| formula | space group | case | theory | volume [Å³/atom] | observed |
|---|---|---|---|---|---|
| Hf4TaC5 | R-3m | +2% biaxial strain in the (10-10) plane | PET-OMAD-S (machine-learned potential) | 12.3 | - |
| NbTaLi2O6 | C2, No. 5 | biaxially strained by -1.5% in the (001) plane | SevenNet-0 (machine-learned potential) | 12.1 | - |
| NbTa3CN3 | Cm, No. 8 | - | GGA-PBE | 13.3 | - |
| TiLa2O5 | Pnma, No. 62 | - | PET-OMat-S (machine-learned potential) | 15.7 | volume = 15.47 Å³/atom (diffraction) |
| LiCdH2 | P4/mmm | at 2.5 GPa | SevenNet-l3i5 (machine-learned potential) | 10.7 | - |
| LiICl2 | R-3m, No. 166 | - | PET-OMat-S+D3(BJ) (machine-learned potential) | 31.2 | - |
| MoC (molybdenum monocarbide) | P3m1, No. 156 | - | DFT-LDA | 11.4 | - |
| Sn3Co2Fe | Cmmm, No. 65 | [100] axis strained uniaxially by -0.5% | GGA-PBEsol | 16.6 | - |
| PtMoSi | F-43m, No. 216 | - | GGA-PBE | 17.3 | - |
| Au3Sb | Pmm2, No. 25 | - | GGA-PBEsol | 19.1 | - |
| InScYN3 | Imm2, No. 44 | - | GGA-PBEsol | 12.7 | - |
| Ti3CN2 | P-3m1, No. 164 | biaxially strained by +1.5% in the (11-20) plane | PET-OMAD-S (machine-learned potential) | 9.7 | - |